Simulation summary

compound, symmetry, case, method, volume [Å³ per atom], lab value
Fe4Co3Pt, I4/mmm, -, N12, 12, -
r-BN, R3m, at 3 GPa, optB88-vdW, 8, BN (F-43m) at ambient pressure: volume 5.91 Å³/atom (diffraction)